Calculations on NiAu (R3̄m) (-2% biaxial strain in the (0001) plane) with GGA-PBE yield a lattice parameter along the a axis of 2.753 angstrom, a lattice constant c of 13.11 angstrom, a ρ of 14.80 g/cm³, a mean nearest-neighbour distance of 2.702 angstrom, a shortest Ni–neighbor distance in the first coordination shell of 2.702 angstrom and a longest Ni–neighbour distance in the first coordination sphere of 2.753 angstrom. Calculations on TiSi₂O₆ (C2) (at 7.5 GPa) with HSE yield a calculated E_g of 6.25 eV. With DFT-LDA, we obtain for Cs₃Ag₃Bi₂ (P6̄m2) a volume per atom of 35.4 Å^3/atom. With GGA-PBE, we obtain for TaW4 (C2/m) (+1.2% biaxial strain in the (001) plane) a volume per atom of 16.6 Å^3/atom. With GGA-PBEsol, we obtain for antifluorite Mg₂Si an aggregate compressional wave velocity V_P of 7.646 km s⁻¹, a speed of sound (shear waves, polycrystal) of 4.789 km s⁻¹ and a Debye temperature from elastic constants of 568.6 K. Measurements on it find a Debye temperature of 450 K. With HSE06@PBE, we obtain for CdGa2O4 (R3m) a calculated minimum direct band gap of 3.061 eV. In the lab, CdGa2O4 (Fd-3m) shows a band gap of 3.5 eV (powder, diffuse reflectance). Calculations on an atomically thin sheet of SnGeBi₄Se₈ (+2.4% biaxial strain in its plane) with PET-OMAD-S (machine-learned potential) yield a strain energy of 5.537 meV atom⁻¹ and an average in-plane stress σ_2D (+ tensile, − compressive) of 1.744 N/m. With PET-MAD-S 1.6 (machine-learned potential), we obtain for ScInN₂ (P4/mmm) (-1% uniaxial strain along [110]) a strain energy of 1.076 meV atom⁻¹ and an axial stress under uniaxial loading (tensile positive) of -2.880 GPa.